Simulation summary

zinc-blende boron phosphide | the Wannier-Mott model (on r2SCAN's masses and permittivity) (remark: by the Wannier-Mott model) | calculated exciton binding energy included in the optical gap: 0.03 eV
V₃BO₆ (Pnma) | r2SCAN+U+rVV10 | rigidity modulus: 102 GPa | Young's modulus of elasticity: 263 GPa
Al₂GaP₃ (Cc) | evGW0 | calculated energy band gap: 2.68 eV
Fe₁₅O₁₆ (P1) | HSE | density ρ: 5.65 g/cm³ | formation energy with respect to competing phases: 38 meV/atom
AuTh₃C (Cmcm) | r²SCAN | B_0: 86 GPa
TeSe (P1) | HSE | calculated energy band gap: 0.69 eV; vs experimental value: Se0.5Te0.5 (alloy, P3121): optical gap = 0.75 eV (approximate, nominal composition, optical absorption)
SnGaCo (010) (Pnma) | r²SCAN | γ_surf: 1.01 J m-2
GaFe₆ (022̄7) (R3̄m) | r²SCAN | γ_surf: 2.32 J m-2
GaV₃C₂ (P6₃/mmc) | r²SCAN | rigidity modulus: 152 GPa | Young's modulus of elasticity: 370 GPa
zinc-blende aluminum nitride | HSE | calculated smallest valence-to-conduction band separation at the same k-point: 5.55 eV; vs experimental value: AlN (F-43m): smallest direct gap = 5.93 eV (film, spectroscopic ellipsometry)
Zn₂SrN₂ (P3̄m1) | HSEsol | formation energy from the elements: -0.39 eV atom⁻¹
Ni₂ScSi₃ (I4/mmm) | r²SCAN (remark: the magnetic order is undecided) | largest atomic magnetic moment: 0.34 μB | μ_0M_s: 0.05 T | absolute value of the spin polarization at E_F: 4 % | magnetic energy difference ΔE = E_other − E_FM (lowest-energy other order): 0.0 meV per magnetic atom
half-Heusler PdMgSb | r²SCAN | magnetic moment: 0.00 μB per atom
Pd₄B (C2/c) | r²SCAN | calculated energy band gap: 0.00 eV
AlSiS (Cmcm) | r²SCAN | rigidity modulus: 11 GPa | Young's modulus of elasticity: 29 GPa
FeO (I4/mmm) | r2SCAN+U | rigidity modulus: 57 GPa | Young's modulus of elasticity: 152 GPa; vs experimental value: FeO (wüstite, Fm-3m): shear modulus = 47 GPa (298 K, polycrystalline average)